First-principles data

GW (G0W0 from PBE) gives rutile SnO2 (space group P4_2/mnm) (+2% isotropic strain within the (001) plane) a calculated band gap of 1.65 eV. When SnO2 (P42/mnm) is measured, the band gap is 3.6 eV (n-type). DFT (PBEsol) predicts that ordered MnGa0.6Al0.4 (space group C2/m) (ISPIN = 1) has a calculated band gap of 0.00 eV. TPSS predicts that TaBiPb2O6 (space group Pmm2) has a calculated band gap of 1.40 eV. HSE06@PBE gives Al2InN3 (space group Cc) (-2.25% isotropic strain within the (001) plane) a calculated band gap of 3.49 eV. DFT-LDA predicts that Cd3SSe2 (space group P-3m1) has a calculated band gap of 0.00 eV. HSE06@PBE predicts that monoclinic TaBiBa2O6 (-1% isotropic strain within the (100) plane) (remark: doubtful: the step to a band edge, which was taken from another method's bands, may not hold here) has a calculated band gap of 3.59 eV. When TaBiBa2O6 (R-3) is measured, the band gap is 3.2 eV (film, 40 nm, optical absorption). HSE06@PBE gives PdBa2H6 (space group Cmce) a calculated band gap of 2.21 eV. DFT (PBEsol) gives ordered Mg0.125Zn0.125Hg0.75Se0.125S0.125Te0.75 (space group R3m) (+0.75% isotropic strain within the (0001) plane) (remark: doubtful: the gap is so narrow that the bands may be crossed or inverted) a calculated band gap of 0.04 eV.